| Compound | Symmetry | Case | Method | Result | experiment |
|---|---|---|---|---|---|
| Cr3WMo2N6 | No. 8 | -2% uniaxial strain along [010] | GGA-PBEsol | unit-cell edge length a 11.85 Å; unit cell dimension b 2.708 Å; c lattice constant 7.270 Å; density ρ 9.627 g/cc; nearest-neighbor distance averaged over all atoms 2.036 Å; min. Mo–1NN distance 2.040 Å | - |
| Zn2SSe | No. 156 | -1.2% biaxial strain in the (0001) plane | r²SCAN | unit-cell edge length a 3.858 Å; c lattice constant 25.75 Å; density ρ 4.838 g/cc; nearest-neighbor distance averaged over all atoms 2.361 Å; min. Se–1NN distance 2.405 Å; d_max from Se to its first coordination shell 2.448 Å | - |
| Li6Hf2O7 | No. 15 | +2.4% uniaxial strain along [100] | GGA-PBE | unit-cell edge length a 10.68 Å; unit cell dimension b 5.944 Å; c lattice constant 10.14 Å; density ρ 5.360 g/cc; nearest-neighbor distance averaged over all atoms 2.009 Å; min. Hf–1NN distance 2.033 Å | Li6Hf2O7 (C2/c): a = 10.416, b = 5.968, c = 10.159 Å (powder X-ray diffraction, on the paper's own axes) |
| InAlCO | No. 156 | +1.2% biaxial strain in the (0001) plane | GGA-PBEsol | unit-cell edge length a 3.460 Å; c lattice constant 5.347 Å; density ρ 5.087 g/cc; nearest-neighbor distance averaged over all atoms 1.997 Å; min. Al–1NN distance 1.910 Å; d_max from Al to its first coordination shell 2.037 Å | - |
| Li2AgSb | No. 63 | +0.8% biaxial strain in the (001) plane | GGA-PBE | unit-cell edge length a 8.157 Å; unit cell dimension b 7.446 Å; c lattice constant 5.522 Å; density ρ 4.822 g/cc; nearest-neighbor distance averaged over all atoms 2.798 Å; min. Sb–1NN distance 2.740 Å | - |
| SiSn | Cm | +2% biaxial strain in the (010) plane | GGA-PBEsol | unit-cell edge length a 14.39 Å; unit cell dimension b 4.156 Å; c lattice constant 7.465 Å; density ρ 4.432 g/cc; nearest-neighbor distance averaged over all atoms 2.538 Å; min. Si–1NN distance 2.437 Å | - |
| CrNbSe4 | - | free-standing 2D crystal | GGA-PBEsol | unit-cell edge length a 3.417 Å; unit cell dimension b 5.787 Å; nearest-neighbor distance averaged over all atoms 2.489 Å; thickness between the outermost atoms 3.261 Å; min. Cr–1NN distance 2.474 Å; d_max from Cr to its first coordination shell 2.480 Å | - |
| ZrTi3Si2Ge2 | No. 6 | -1.5% biaxial strain in the (001) plane | r²SCAN | unit-cell edge length a 5.083 Å; unit cell dimension b 3.615 Å; c lattice constant 7.364 Å; density ρ 5.708 g/cc; nearest-neighbor distance averaged over all atoms 2.516 Å; min. Ge–1NN distance 2.442 Å | - |